Simulation summary

According to GGA-PBE, YTiFe2Co2 (space group Imm2) (in the YHfFe2Co2 lattice) (remark: doubtful) has an electronic DOS in a window of about ±0.2 eV centered on the Fermi energy of 1.024 states/eV per atom, an electron spin polarization in an energy window around EF of -50.64 % and a max. atomic spin moment ms of 2.197 μB. According to TPSS, FeCo3 (space group Pmm2) has an electronic DOS in a window of about ±0.2 eV centered on the Fermi energy of 1.051 states/eV per atom, a ⟨vF⟩ of 2.344 10⁵ m/s, an electron spin polarization in an energy window around EF of -65.79 % and a max. atomic spin moment ms of 2.431 μB. At the GGA-PBE level, an isolated sheet of Nb2ReMoS8 shows an electronic DOS in a window of about ±0.2 eV centered on the Fermi energy of 0.315 states/eV per atom. According to DFT-LDA, TaPt2S4Se2 (space group P-3m1) has an electronic DOS in a window of about ±0.2 eV centered on the Fermi energy of 0.338 states/eV per atom. At the GGA-PBEsol level, AuIn3 (space group I4/mmm) shows an electronic DOS in a window of about ±0.2 eV centered on the Fermi energy of 0.455 states/eV per atom and a ⟨vF⟩ of 12.64 10⁵ m/s. At the r²SCAN level, FeCo2Mn (space group P4mm) shows an electronic DOS in a window of about ±0.2 eV centered on the Fermi energy of 0.647 states/eV per atom, a ⟨vF⟩ of 3.675 10⁵ m/s, an electron spin polarization in an energy window around EF of -47.55 % and a max. atomic spin moment ms of 3.287 μB. At the r²SCAN level, C15 ZrFe2 (space group Fd-3m) shows an electronic DOS in a window of about ±0.2 eV centered on the Fermi energy of 0.574 states/eV per atom, an electron spin polarization in an energy window around EF of 5.85 %, a polycrystalline shear modulus in the Voigt-Reuss-Hill approximation of 85.70 GPa, an E_VRH of 212.2 GPa, a C11 of 232.4 GPa and a C12 of 86.32 GPa. In experiments on it, the shear modulus is 75.6 GPa (C15 Laves, polycrystal, corrected for porosity, ultrasonic pulse-echo) and the Young's modulus is 186 GPa (polycrystal, sound velocities). According to r²SCAN, PtNiGeSi (space group P2_1/m) (uniaxially strained by +1.5% along [010]) has an electronic DOS in a window of about ±0.2 eV centered on the Fermi energy of 0.348 states/eV per atom, an energy relative to the unstrained structure of 1.277 meV/atom and a σ_uniaxial (tensile > 0) of 1.719 GPa. According to GGA-PBEsol, NbMo2CrN4 (space group P2/m) (+0.75% uniaxial strain along [100]) has an electronic DOS in a window of about ±0.2 eV centered on the Fermi energy of 0.531 states/eV per atom, an electron spin polarization in an energy window around EF of -5.54 %, an energy relative to the unstrained structure of 0.730 meV/atom and a σ_uniaxial (tensile > 0) of 3.394 GPa. According to rSCAN, a sheet of NbWS4 (+1% biaxial strain in its plane) has an electronic DOS in a window of about ±0.2 eV centered on the Fermi energy of 0.393 states/eV per atom. According to r²SCAN+D3(BJ), Hg (space group P6/mmm) (uniaxially strained by +0.8% along [0001]) (remark: doubtful) has an electronic DOS in a window of about ±0.2 eV centered on the Fermi energy of 0.153 states/eV per atom. At the DFT-LDA level, an isolated sheet of Pt3Se4Te2 shows an electronic DOS in a window of about ±0.2 eV centered on the Fermi energy of 0.271 states/eV per atom. According to optB86b-vdW, HfTi3N4 (space group R-3m) (uniaxially strained by +1% along [0001]) has an electronic DOS in a window of about ±0.2 eV centered on the Fermi energy of 0.390 states/eV per atom. At the SCAN level, BiNbTe4 (space group P-6m2) shows an electronic DOS in a window of about ±0.2 eV centered on the Fermi energy of 0.835 states/eV per atom. At the DFT-LDA level, InNbP2I2 (space group P2/m) shows an electronic DOS in a window of about ±0.2 eV centered on the Fermi energy of 0.557 states/eV per atom. According to PW91, RuNiSi4 (space group R-3m) has an electronic DOS in a window of about ±0.2 eV centered on the Fermi energy of 0.348 states/eV per atom. At the DFT-LDA level, Mn2PbP2 (space group P6_3/mmc) shows an electronic DOS in a window of about ±0.2 eV centered on the Fermi energy of 0.591 states/eV per atom, an electron spin polarization in an energy window around EF of -35.91 % and a max. atomic spin moment ms of 2.688 μB. At the GGA-PBEsol level, Eu2GaAl3 (space group R-3m) (-0.75% biaxial strain in the (0001) plane) (remark: doubtful) shows an electronic DOS in a window of about ±0.2 eV centered on the Fermi energy of 1.182 states/eV per atom and an electron spin polarization in an energy window around EF of 64.64 %. At the DFT-LDA level, RuNi (space group P3m1) shows an electronic DOS in a window of about ±0.2 eV centered on the Fermi energy of 1.349 states/eV per atom. According to GGA-PBEsol, GaAlNSb (space group R3m) has an electronic DOS in a window of about ±0.2 eV centered on the Fermi energy of 0.418 states/eV per atom and a ⟨vF⟩ of 5.515 10⁵ m/s. According to GGA-PBEsol, KTiS2 (space group R-3m) (ε_biax = -3% in the (11-20) plane) has an electronic DOS in a window of about ±0.2 eV centered on the Fermi energy of 0.492 states/eV per atom, a ⟨vF⟩ of 2.188 10⁵ m/s, an electron spin polarization in an energy window around EF of 45.36 % and a max. atomic spin moment ms of 0.742 μB. At the DFT-LDA level, Ag2In (space group Cm) (-2.4% biaxial strain in the (001) plane) shows an electronic DOS in a window of about ±0.2 eV centered on the Fermi energy of 0.260 states/eV per atom, an energy relative to the unstrained structure of 8.881 meV/atom and a mean in-plane stress σ∥ (positive = tensile) of -3.387 GPa. According to DFT-LDA, Ti2PN (space group P4/mmm) (at 9 GPa) has an electronic DOS in a window of about ±0.2 eV centered on the Fermi energy of 0.539 states/eV per atom and a ⟨vF⟩ of 5.381 10⁵ m/s. At the GGA-PBE level, ZrCd2 (space group I4/mmm) (ε_biax = +3% in the (001) plane, all other strains zero) shows an electronic DOS in a window of about ±0.2 eV centered on the Fermi energy of 0.719 states/eV per atom, a ⟨vF⟩ of 4.778 10⁵ m/s, an energy relative to the unstrained structure of 19.16 meV/atom and a mean in-plane stress σ∥ (positive = tensile) of 4.286 GPa.